Simulation summary

Crystal, Space group, Case, Method, Remark, Result, observed
MgAg₆ intermetallic, "I4/mmm, No. 139", uniaxial strain ε = +0.5% along [100], PBEsol, -, V/N 16.9 Å³ per atom, -
B11 TiAg, "P4/nmm, No. 129", under 1.5 GPa pressure, PBEsol, -, relative change in volume ΔV/V0 -1.182 %, -
L12 TiPt₃, -, "+2.4% biaxial strain parallel to (001), zero out-of-plane strain", r2SCAN, -, lowest optical phonon frequency at Γ (imaginary shown as negative) 80.78 cm^-1, -
potassium cadmium phosphide K₄CdP₂, "R-3m, No. 166", -, PBEsol, doubtful, orientationally averaged effective hole mass (harmonic average) 2.240 m_0, -
titanium iridium oxide TiIrO₃, "R3c, No. 161", -, LDA, -, magnetic moment per atom 0.03 μB per atom, -
MnTl₃Al₂ intermetallic, "P321, No. 150", -, PBE, -, a 5.630 angstrom; c-axis length 10.10 angstrom, -
Cd₃HgS₃Se, "Pm, No. 6", -, Stillinger-Weber (force field), -, bulk modulus B0 60 GPa, -
SnGeSi2O8, Immm, -, rigid-ion Morse (force field), without LO-TO splitting, highest-frequency Γ mode without LO–TO splitting 1022 cm^-1, -
ordered Cd₀.₂Mg₀.₈O, "I-4m2, No. 119", -2.4% (001) biaxial strain, PBEsol, -, V/N 12.5 Å³ per atom, -
Cd₄Mn₂Se₃Te₃, "Pm, No. 6", -3.6% (001) biaxial strain, HSE06, -, magnetic moment per atom 0.83 μB per atom, -
YbSi, Cmcm, +1.6% uniaxial strain along [100], WC, "doubtful: the average over energy may be far from the value at the Fermi level itself, and can even change the other way", electronic density of states near the Fermi level (within about 0.2 eV) 2.905 states/eV per atom, -
NbSiCSn, R3m, at 3 GPa, r2SCAN, -, calculated VBM–CBM gap 0.00 eV, -
L12 Fe₃Ge, -, -, revTPSS, -, V/N 11.5 Å³ per atom, Fe3Ge (P63/mmc): volume = 12.21 Å³/atom (diffraction)
TeGeO4, Cmmm, -, PBE+D3, doubtful: it includes the strain energy of another functional's geometry, formation enthalpy -1.00 eV/atom, -
ZrTiSi2, Pmc21, -, r2SCAN, doubtful: it includes the strain energy of another functional's geometry, formation enthalpy -0.85 eV/atom, -
ZnSiN₂, "P-6m2, No. 187", -, PBE+D3(BJ), without LO-TO splitting, highest-frequency Γ mode without LO–TO splitting 719 cm^-1, -